Computed values

## EuGe2 (europium digermanide) (space group Cmmm, orthorhombic)
r2SCAN results
heat of formation: -0.6 eV atom⁻¹

## NaLiNpBr6 (space group P-31c, trigonal)
r²SCAN+U results
heat of formation: -1.7 eV atom⁻¹

## CaLa2BiN (space group P4/mmm, tetragonal)
r²SCAN+rVV10 results
heat of formation: -1.2 eV atom⁻¹

## RbPHS3 (space group C2/m, monoclinic)
r2SCAN results
heat of formation: -0.7 eV atom⁻¹

## Y3TeI7 (space group P3m1, trigonal)
r²SCAN+rVV10 results
heat of formation: -1.6 eV atom⁻¹

## LaY2Mg3Ir2Pt (space group Amm2, orthorhombic)
r2SCAN results
heat of formation: -0.8 eV atom⁻¹

## Li2PbMnF6 (space group R3, rhombohedral)
r²SCAN+U results
heat of formation: -2.9 eV atom⁻¹

## La3RhSi3 (space group C2/m, monoclinic)
r2SCAN results
heat of formation: -0.9 eV atom⁻¹

## CaRuAl4Si2 (space group P4/mmm, tetragonal)
r2SCAN results
heat of formation: -0.5 eV atom⁻¹

## CoO (space group R-3m)
r²SCAN+U results
heat of formation: -1.2 eV atom⁻¹
experiment: CoO (cubic, Fm-3m): formation enthalpy -239.3 kJ/mol, or -1.24 eV/atom (298 K)

## CaNi2Ga3 (space group Cmcm, orthorhombic)
r2SCAN results
heat of formation: -0.5 eV atom⁻¹

## La4MgGe2 (space group Cc, monoclinic)
r2SCAN results
heat of formation: -0.6 eV atom⁻¹

## Cs8BeZr6Br20 (space group Fm-3m, cubic)
r²SCAN+rVV10 results
heat of formation: -1.8 eV atom⁻¹

## CsK2Br3 (space group P-3m1, trigonal)
r²SCAN+rVV10 results
heat of formation: -2.0 eV atom⁻¹

## C12H16CuN2O8 (space group P-1)
r²SCAN+rVV10 results
heat of formation: -0.5 eV atom⁻¹

## EuYCuSeS2 (space group Cmcm, orthorhombic)
r2SCAN results
heat of formation: -1.9 eV atom⁻¹

## BaPd3Ga (space group Cm, monoclinic)
r2SCAN results
heat of formation: -0.6 eV atom⁻¹

## Sc4Pd5Al (space group P4/mmm, tetragonal)
r2SCAN results
heat of formation: -0.9 eV atom⁻¹

## Li3Mg5GeBi3 (space group R3m, rhombohedral)
r²SCAN+rVV10 results
heat of formation: -0.5 eV atom⁻¹

## orthorhombic Ca2Si (space group Pnma)
r2SCAN results
heat of formation: -0.5 eV atom⁻¹
experiment: formation enthalpy -168 kJ/mol, or -0.5804 eV/atom (powder, 298 K, Knudsen effusion mass spectrometry and microbalance)

## Sr2H3Cl (space group P-3m1, trigonal)
r2SCAN results
heat of formation: -1.2 eV atom⁻¹

## MgScInCl6 (space group P-31c, trigonal)
r²SCAN+rVV10 results
heat of formation: -2.1 eV atom⁻¹

## K2Sb2Se5 (space group P-1, triclinic)
r²SCAN+rVV10 results
heat of formation: -0.6 eV atom⁻¹

## Ca3Y3AgTe8 (space group R-3m, rhombohedral)
r²SCAN+rVV10 results
heat of formation: -1.5 eV atom⁻¹